{"compound": "Tl2PbMo2O8", "space_group": "R-3m, rhombohedral", "method": "r²SCAN+rVV10", "formation energy from the elements [eV/atom]": -1.80}
{"compound": "Rb2ZnTe4", "space_group": "Cmcm, orthorhombic", "method": "r²SCAN+rVV10", "formation energy from the elements [eV/atom]": -0.71}
{"compound": "NaAu4Hg", "space_group": "F-43m, cubic", "method": "r²SCAN", "formation energy from the elements [eV/atom]": -0.22}
{"compound": "GaAlB", "space_group": "P-3m1, trigonal", "method": "r²SCAN", "formation energy from the elements [eV/atom]": 0.05}
{"compound": "Zr3Ga", "space_group": "P63/mmc", "method": "r²SCAN", "formation energy from the elements [eV/atom]": -0.33}
{"compound": "PbBr6", "space_group": "I4/mmm, tetragonal", "method": "r²SCAN", "formation energy from the elements [eV/atom]": -0.38}
{"compound": "GaOI", "space_group": "Pca21, orthorhombic", "method": "vdW-DF3-opt2", "formation energy from the elements [eV/atom]": -1.27}
{"compound": "lead tellurite", "space_group": "R3m, rhombohedral", "method": "r²SCAN", "formation energy from the elements [eV/atom]": -1.15}
{"compound": "AcSbTe", "space_group": "P4/nmm, tetragonal", "method": "rev-vdW-DF2", "formation energy from the elements [eV/atom]": -1.28}
{"compound": "VCr2C2", "space_group": "Cmcm, orthorhombic", "method": "r²SCAN", "formation energy from the elements [eV/atom]": -0.17}
{"compound": "BaCuSbSe3", "space_group": "Cmcm, orthorhombic", "method": "HSE06", "formation energy from the elements [eV/atom]": -0.96}
{"compound": "ZnGeI2F2", "space_group": "C2, monoclinic", "method": "r²SCAN+rVV10", "formation energy from the elements [eV/atom]": -1.36}
{"compound": "SrHgI", "space_group": "P4/nmm", "method": "r²SCAN+rVV10", "formation energy from the elements [eV/atom]": -1.12}
{"compound": "ordered K0.6Na0.4I", "space_group": "Immm, orthorhombic", "method": "r²SCAN+rVV10", "formation energy from the elements [eV/atom]": -1.59}
{"compound": "SrCuGa", "space_group": "P63/mmc, hexagonal", "method": "r²SCAN", "formation energy from the elements [eV/atom]": -0.27}
{"compound": "CoNiBe3", "space_group": "P4/mmm, tetragonal", "method": "r²SCAN", "formation energy from the elements [eV/atom]": -0.31}
{"compound": "Rb2TiOCl4", "space_group": "P4mm, tetragonal", "method": "r²SCAN+rVV10", "formation energy from the elements [eV/atom]": -2.40}
{"compound": "Ac2Br3ClF2", "space_group": "P3m1, trigonal", "method": "r²SCAN+rVV10", "formation energy from the elements [eV/atom]": -3.21}
{"compound": "Zr6TcAs2", "space_group": "P-62m", "method": "PBEsol", "formation energy from the elements [eV/atom]": -0.73}
{"compound": "zirconium monosulfide", "space_group": "I41md, tetragonal", "method": "r²SCAN", "formation energy from the elements [eV/atom]": -1.84}
{"compound": "LiBiS2", "space_group": "R-3m, rhombohedral", "method": "r²SCAN+rVV10", "formation energy from the elements [eV/atom]": -0.87}
{"compound": "PbHf(BO3)2", "space_group": "R-3", "method": "r²SCAN", "formation energy from the elements [eV/atom]": -2.73}
{"compound": "zincospiroffite (Zn2Te3O8)", "method": "r²SCAN+rVV10", "formation energy from the elements [eV/atom]": -1.33, "experimental value": "formation enthalpy -1722 kJ/mol (powder, 298.15 K, acid-solution calorimetry in 5 N HCl)"}
{"compound": "ordered Cs0.5Rb0.5S4", "space_group": "C2, monoclinic", "method": "r²SCAN", "formation energy from the elements [eV/atom]": -0.46}
{"compound": "AgAlGe", "space_group": "Ama2, orthorhombic", "method": "r²SCAN", "formation energy from the elements [eV/atom]": 0.27}
{"compound": "CsWO2F3", "space_group": "Ima2, orthorhombic", "method": "r²SCAN", "formation energy from the elements [eV/atom]": -2.82}
{"compound": "Tl2TiCl6", "space_group": "Fm-3m, cubic", "method": "r²SCAN+rVV10", "formation energy from the elements [eV/atom]": -1.68, "experimental value": "formation enthalpy -1330 kJ/mol"}
{"compound": "GaGe3Si6", "space_group": "I-4m2, tetragonal", "system": "nonmagnetic calculation", "method": "r²SCAN", "formation energy from the elements [eV/atom]": 0.04}
{"compound": "BaMgTa2O6", "space_group": "R3", "method": "r²SCAN", "formation energy from the elements [eV/atom]": -2.83}
{"compound": "PdAgAl4", "space_group": "P4/mmm, tetragonal", "method": "r²SCAN", "formation energy from the elements [eV/atom]": -0.33}
{"compound": "Hg2AuSbF6", "space_group": "R3, rhombohedral", "method": "r²SCAN", "formation energy from the elements [eV/atom]": -1.77}
{"compound": "NaPd2", "space_group": "P63/mmc, hexagonal", "method": "r²SCAN", "formation energy from the elements [eV/atom]": -0.14}